DFT results

r2SCANh run on Zn₁₆CrHf₇O₃₂ in C2/m, No. 12 finished: enthalpy of formation = -2.43 eV per atom
r2SCAN+rVV10 run on La₄Bi₂O in P4/nmm, No. 129 finished: enthalpy of formation = -1.64 eV per atom
r2SCAN meta-GGA run on Ta₃WC₂ in P-3m1, No. 164 finished: enthalpy of formation = -0.53 eV per atom
r2SCANh run on Bi₇FeGa₁₆S₃₂ in I4, No. 79 finished: enthalpy of formation = -0.72 eV per atom
r2SCAN meta-GGA run on GdRuO4 in C2/c finished: enthalpy of formation = -2.20 eV per atom
HSE06 hybrid DFT run on La₁₅ScGa₁₆O₄₈ in R32, No. 155 finished: enthalpy of formation = -2.78 eV per atom
r2SCAN meta-GGA run on La₃InTe₆ in Cmc2₁, No. 36 finished: enthalpy of formation = -1.51 eV per atom
r2SCAN meta-GGA run on TiWC₂ in R-3m, No. 166 finished: enthalpy of formation = -0.50 eV per atom
rev-vdW-DF2 run on hexagonal Bi₂Ge₂Te₅ finished: enthalpy of formation = -0.16 eV per atom [experimental value: formation enthalpy -210 kJ/mol (powder, 298 K, EMF of concentration cells)]
r2SCAN meta-GGA run on Nb5S8 in P312 finished: enthalpy of formation = -1.31 eV per atom
r2SCAN meta-GGA run on chalcopyrite zinc germanium diarsenide finished: enthalpy of formation = -0.23 eV per atom [experimental value: formation enthalpy -73.2 kJ/mol]
r2SCAN meta-GGA run on Ba₈LaRh₇F₄₀ in P-1, No. 2 finished: enthalpy of formation = -2.99 eV per atom
r2SCAN+rVV10 run on RuSi₂ in Cmce, No. 64 finished: enthalpy of formation = -0.57 eV per atom [experimental value: RuSi2 (phase not stated): formation enthalpy -16 kcal/mol (298 K)]
r2SCAN meta-GGA run on Y₆BiSe₃ in P2₁/m, No. 11 finished: enthalpy of formation = -1.38 eV per atom
r2SCAN meta-GGA run on Zr8N8H in F-43m, no spin finished: enthalpy of formation = -1.73 eV per atom
r2SCAN meta-GGA run on Zr₄NiP in P4/mcc, No. 124 finished: enthalpy of formation = -0.70 eV per atom
r2SCAN+rVV10 run on Sb₂Se in P-3m1, No. 164 finished: enthalpy of formation = -0.14 eV per atom
r2SCAN meta-GGA run on SrCa2WN4 in Pbca finished: enthalpy of formation = -1.25 eV per atom
r2SCAN meta-GGA run on Pb16CrZr15O48 in P1 finished: enthalpy of formation = -2.65 eV per atom
r2SCAN+rVV10 run on MgCd3Te4 in Amm2 finished: enthalpy of formation = -0.64 eV per atom
r2SCAN meta-GGA run on PrRhIn in P-62m, No. 189 finished: enthalpy of formation = -0.77 eV per atom
DFT (PBEsol) run on Sc₅Cu₂Sb in I4/mcm, No. 140 finished: enthalpy of formation = -0.45 eV per atom
r2SCAN meta-GGA run on Sc₄Ge₂C in I4/mmm, No. 139 finished: enthalpy of formation = -0.89 eV per atom
r2SCAN+rVV10 run on Ca₈Mn₁₅CoSb₁₆ in Cm, No. 8 finished: enthalpy of formation = -0.59 eV per atom
HSE06 hybrid DFT run on Y2O3 in R-3 finished: enthalpy of formation = -3.69 eV per atom [experimental value: Y2O3 (C-type, Ia-3): formation enthalpy -1878.2 kJ/mol (298 K)]
r2SCANh run on BeCdSi₂As₄ in I-4, No. 82 finished: enthalpy of formation = -0.22 eV per atom
r2SCAN meta-GGA run on MgAuF₅ in P-1, No. 2 finished: enthalpy of formation = -2.31 eV per atom
r2SCAN meta-GGA run on LaGaGe in P3m1, No. 156 finished: enthalpy of formation = -0.86 eV per atom
r2SCAN meta-GGA run on Ru₃Rh₁₃ in Amm2, No. 38 finished: enthalpy of formation = 0.01 eV per atom
r2SCAN meta-GGA run on Hf₂₀Si₁₂ON₃ in P-31m, No. 162, no spin finished: enthalpy of formation = -1.15 eV per atom
r2SCAN meta-GGA run on Pd8Au2Al in C2/m finished: enthalpy of formation = -0.29 eV per atom
r2SCAN+rVV10 run on LaOs4Sb12 in Im-3 finished: enthalpy of formation = -0.26 eV per atom